Simulation summary

DFT-HSE06 predicts that Mg2CrTaN4 (P2/m) (+1.5% uniaxial strain along [100], other dimensions held) has a net magnetic moment of 0.0 μB/atom.

DFT-PBEsol gives intermetallic CaLaGdCu6 (P63/mmc) a net magnetic moment of 0.8 μB/atom.

DFT-PBEsol predicts that hafnium zirconium vanadium nitride (Hf2ZrVN4) (Pmmm) (remark: doubtful: the run may have ended in a false, metastable or unconverged electronic or spin state) has a net magnetic moment of 0.0 μB/atom.

DFT-HSE06 predicts that Ca2CrSbO6 (C2/m) (spins up-up-down) has a net magnetic moment of 0.1 μB/atom. As measured, Ca2CrSbO6 (P21/c) has a saturation moment per atom of 0.236 μB (powder, 5 K, magnetometry).

DFT (LDA) gives intermetallic LiNi5 (P-62m) a net magnetic moment of 0.4 μB/atom.

PBEsol+D3 gives oxygen (O) (P42/mnm) (under an applied pressure of 3 GPa) a net magnetic moment of 1.0 μB/atom.

mTASK gives C14H20MnN2S10 (P-1) a net magnetic moment of 0.1 μB/atom.

DFT (LDA) predicts that hexagonal MnNiSi (under an applied pressure of 6 GPa) has a net magnetic moment of 0.6 μB/atom. As measured, MnNiSi (Pnma) at ambient pressure has a net moment of 0.873 μB/atom.

DFT-r2SCAN gives manganese mercury selenide (MnHg3Se4) (P-43m) (AFM, alternating (110) planes) a net magnetic moment of 0.0 μB/atom.

DFT-HSE06 predicts that Ba4Fe (Pm-3m) has a net magnetic moment of 0.5 μB/atom.

SCAN+rVV10 predicts that neptunium disilicide (NpSi2) (C2/c) has a net magnetic moment of 0.0 μB/atom.

OFR2 gives Gd2CuO4 (I4/mmm) a net magnetic moment of 2.0 μB/atom.

DFT-PBEsol predicts that Rb2MgMnF6 (Fm-3m) (spins alternating (111) planes) has a net magnetic moment of 0.0 μB/atom.

EV93 predicts that yttrium manganese iron silicide (Y2Mn3FeSi4) (P-4m2) (+4.5% shear deformation between [001] and [110]) has a net magnetic moment of 0.6 μB/atom.

rev-vdW-DF2 predicts that TiMn2S6 (C2/m) has a net magnetic moment of 0.6 μB/atom.

DFT-r2SCAN predicts that uranium iridium silicide (UIrSi) (Pnma) has a net magnetic moment of 0.6 μB/atom.

DFT-PBEsol predicts that intermetallic CoPt5Zn4 (P4/mmm) has a net magnetic moment of 0.2 μB/atom.

DFT (LDA) gives intermetallic PtCo4Pd (P3m1) a net magnetic moment of 1.2 μB/atom.

DFT-r2SCAN predicts that MnPd2Co3 (C2/m) (remark: doubtful: two programs disagree under PBEsol) has a net magnetic moment of 1.7 μB/atom.

DFT-r2SCAN gives ErSH (P-6m2) a net magnetic moment of 1.0 μB/atom.

DFT-HSE06 gives CrSeS (P3m1) (on the lattice of VSeS) a net magnetic moment of 0.8 μB/atom.

DFT-PBEsol predicts that NbMnPd6 (P4/mmm) (at 10 GPa) has a net magnetic moment of 0.6 μB/atom.

WC predicts that intermetallic HfMnPt2 (P4/mmm) has a net magnetic moment of 0.7 μB/atom.

DFT-r2SCAN predicts that intermetallic Co5Cu3 (R-3m) has a net magnetic moment of 1.1 μB/atom.